{"formula": "Al₄PAsSb₂", "sg": "P1", "xc": "GGA-PBE", "formation enthalpy [eV atom⁻¹]": -0.31}
{"formula": "9R-BaGeO3", "sg": "R-3m", "xc": "rigid-ion Morse (force field)", "Debye characteristic temperature from elastic data [K]": 458.2}
{"formula": "karelianite (V₂O₃)", "xc": "CHGNet 0.3.0 (machine-learned potential)", "remark": "doubtful: it relaxed to a cell whose proportions differ from the given one's by over 8%", "V/N [A^3/atom]": 10.8, "observed": "volume 9.88 Å³/atom (diffraction)"}
{"formula": "Co₂FeIn", "sg": "Fm3̄m", "case": "using the Co₂FeAl cell parameters", "xc": "GGA-PBEsol", "average v_F [10⁵ m/s]": 5.373, "maximum local spin moment [μ_B]": 2.672}
{"formula": "hcp Au", "sg": "P63/mmc", "xc": "SevenNet-l3i5 (machine-learned potential)", "lowest ω_opt(Γ) (< 0 if imaginary) [cm⁻¹]": 28.83}
{"formula": "VMn₅As₄", "sg": "Cmc2₁", "xc": "GGA-PBE", "net magnetic moment μ [μ_B/atom]": 1.28}
{"formula": "TiSi", "sg": "Cmmm", "case": "initial space group Cmmm", "xc": "SCAN", "calculated band gap E_g [eV]": 0.00, "observed": "TiSi (Pnma): band gap 0 eV (metallic, no gap)"}
{"formula": "rocksalt SrO", "sg": "Fm3̄m", "xc": "r2SCAN+D3(BJ)", "formation enthalpy [eV atom⁻¹]": -3.03, "observed": "formation enthalpy -592 kJ/mol, or -3.068 eV/atom (NaCl type, 298 K)"}
{"formula": "Ag2CeAs2", "sg": "P-3m1", "case": "-1.5% biaxial strain in the (10-10) plane", "xc": "PET-OMat-S+D3(BJ) (machine-learned potential)", "V/N [A^3/atom]": 20.9}
{"formula": "Ga₂AlP₃", "sg": "I4̄m2", "case": "+2% biaxial strain parallel to (110), zero out-of-plane strain", "xc": "GGA-PBEsol", "calculated band gap E_g [eV]": 1.41}
{"formula": "CdZnSeTe", "sg": "R3m", "case": "ε_[11̄00] = +1.5%, uniaxial", "xc": "GGA-PBEsol", "⟨ε_⊥⟩ [%]": -0.470}
{"formula": "CuH2AsO4", "sg": "Pna21", "case": "-1% uniaxial strain along [010]", "xc": "GGA-PBE", "elastic strain energy [meV/atom]": 0.087, "uniaxial stress (tension positive) [GPa]": -0.224}
{"formula": "In2AlGaSe6", "sg": "P1", "xc": "mBJ", "remark": "doubtful", "hole effective mass m_h* harmonically averaged over directions [m₀]": 0.745}
{"formula": "Ti2IrCu", "sg": "P21/m", "xc": "r²SCAN", "V/N [A^3/atom]": 14.8}
{"formula": "TaSi₂", "sg": "I4/mmm", "xc": "GGA-PBE", "V/N [A^3/atom]": 14.8, "observed": "TaSi2 (P6422): volume 14.47 Å³/atom (diffraction)"}
{"formula": "La₂FeAlO₆", "sg": "R3̄", "case": "(0001) biaxial strain, ε = +1.6%", "xc": "GGA-PBE", "maximum local spin moment [μ_B]": 4.001}
{"formula": "NbW₃S₈", "sg": "Cm", "case": "uniaxial [010] strain of -3%, laterally clamped", "xc": "DFT-LDA", "average DOS within approximately ±0.4 eV of the Fermi level [states/eV per atom]": 0.316}
{"formula": "GaS", "case": "two-dimensional (2D) nanosheet, uniaxial Δa/a_0 = -1.6%, with a the shortest lattice vector", "xc": "SevenNet-l3i5+D3(BJ) (machine-learned potential)", "elastic strain energy [meV/atom]": 1.347, "σ_2D (uniaxial, tensile positive) [N/m]": -0.979}
{"formula": "Y₂NBr₃", "sg": "Ibam", "case": "at 1.5 GPa", "xc": "r²SCAN", "calculated band gap E_g [eV]": 3.43}
{"formula": "Pb₃ZrTi₂O₉", "sg": "Cmmm", "case": "at 7.5 GPa", "xc": "GGA-PBEsol", "CBM effective mass [m₀]": 0.66}
{"formula": "Y2Sc2InN5", "sg": "I4/mmm", "xc": "PET-OMAD-S (machine-learned potential)", "V/N [A^3/atom]": 12.8}
{"formula": "Fe₃CoNi₈", "sg": "P2/m", "xc": "r²SCAN", "net magnetic moment μ [μ_B/atom]": 1.36}
{"formula": "ScNbO₄", "sg": "P4̄m2", "case": "at 20 GPa", "xc": "PBE0", "calculated minimum direct band gap [eV]": 4.370, "observed": "ScNbO4 (P2/c): optical gap 4.8 eV (from a fit with excitons, not a Tauc plot, at room temperature, by diffuse reflectance, on a powder)"}
{"formula": "2H-CuGaO₂", "case": "+1% biaxial strain parallel to (112̄0), zero out-of-plane strain", "xc": "DFT-LDA", "remark": "doubtful", "hole effective mass m_h* harmonically averaged over directions [m₀]": 2.995}